Computed values

hybrid DFT (HSE06) run on LaBO3 (Pnma) finished: calculated lowest direct bandgap = 6.70 eV, volumetric mass density = 5.31 g/cm3, decomposition energy ΔEd (compound minus competing phases) = -62 meV per atom; vs observed: LaBO3 (high-temperature monoclinic, P21/m): density = 5.06 g/cm³ (directly measured density)
hybrid DFT (HSE06) run on AgHg2GaSe4 (I-42m) finished: calculated lowest direct bandgap = 0.60 eV
hybrid DFT (HSE06) run on Pb3GeS4 (Pm) finished: calculated lowest direct bandgap = 1.82 eV, calculated band-gap energy (incl. SOC) = 1.28 eV
hybrid DFT (HSE06) run on Ba2YNbO6 (Fm-3m) finished: calculated lowest direct bandgap = 4.50 eV, calculated band-gap energy (incl. SOC) = 4.48 eV; vs observed: band gap = 3.8 eV (powder, diffuse reflectance)
r2SCANh run on Ti8O13 (R-3) finished: calculated lowest direct bandgap = 0.79 eV, volumetric mass density = 4.11 g/cm3, decomposition energy ΔEd (compound minus competing phases) = 61 meV per atom
hybrid DFT (HSE06) run on tetragonal CsPb2Cl5 finished: calculated lowest direct bandgap = 4.95 eV, calculated band-gap energy (incl. SOC) = 4.04 eV; vs observed: optical gap = 4.46 eV (powder, diffuse reflectance onset)
hybrid DFT (HSE06) run on BaCa2(AsO4)2 (R-3) finished: calculated lowest direct bandgap = 6.10 eV
DFT (r2SCAN) run on K2HgO2 (I4/mmm) finished: calculated lowest direct bandgap = 2.70 eV